Lu3Ni2O6 [I4/mmm] by PET-OMat-S (machine-learned potential) (remark: without LO-TO splitting) -> top optical phonon 661 cm-1
SrLaO4 [Cm], under biaxial strain of +2.25% in the (100) plane by SOGGA -> computed band gap 0.00 eV
HfPtAgCu [I-4m2] by r2SCAN -> resistivity times mean free path, ρλ (in the basal plane) 16.56 10⁻¹⁶ Ω m², resistivity times mean free path, ρλ (along c) 38.34 10⁻¹⁶ Ω m²
Cu2ZnSnS4 [P-42m], -2.4% biaxial strain in the (001) plane by PET-OMAD-S (machine-learned potential) -> volume 19.1 Å³/atom; vs measured: unstrained Cu2ZnSnS4 (I-4): volume 20.02 Å³/atom (293 K, diffraction)
NaLiSeO4 [I-4] by HSE06 -> volume 15.0 Å³/atom
indium vanadate [I41/amd] by r2SCAN -> mean electronic relative permittivity 4.445, long-wavelength refractive index (mean over directions) 2.108, birefringence (extraordinary less ordinary index) 0.137
GaAl5SbAs5 [P3m1], under biaxial strain of -4.5% in the (0001) plane by SevenNet-0 (machine-learned potential) -> volume 23.1 Å³/atom
Y2SnMoO8 [I-4] by CHGNet 0.3.0+D3(BJ) (machine-learned potential) -> lowest optical phonon at the zone centre (negative if imaginary) -73.80 cm⁻¹
PbHg2Zn2Se5 [I-4m2] by mBEEF -> computed smallest direct gap 0.918 eV
Ge7Si3 [R3m], under biaxial strain of +1.6% in the (11-20) plane by HSEsol -> volume 22.1 Å³/atom
kesterite Ag2ZnSnTe4 by rev-vdW-DF2 (remark: doubtful: it includes the strain energy of another functional's geometry) -> energy of formation -0.16 eV/atom
GaB2NP2 [P3m1] by PBEsol -> bulk modulus 167 GPa
CdB2GeO6 [R-3] by LDA+U -> mean electron mass 0.50 m_e
Mg3Y [Pm-3m] by HSEsol -> lowest optical phonon at the zone centre (negative if imaginary) 162.0 cm⁻¹
hexagonal Pd2Ge [P-62m], under biaxial strain of +2% in the (0001) plane by PBEsol (remark: without LO-TO splitting) -> top optical phonon 234 cm-1
Cd5Se3Te2 [R3m], +1.5% uniaxial strain along [0001] by HSE06 -> volume 31.6 Å³/atom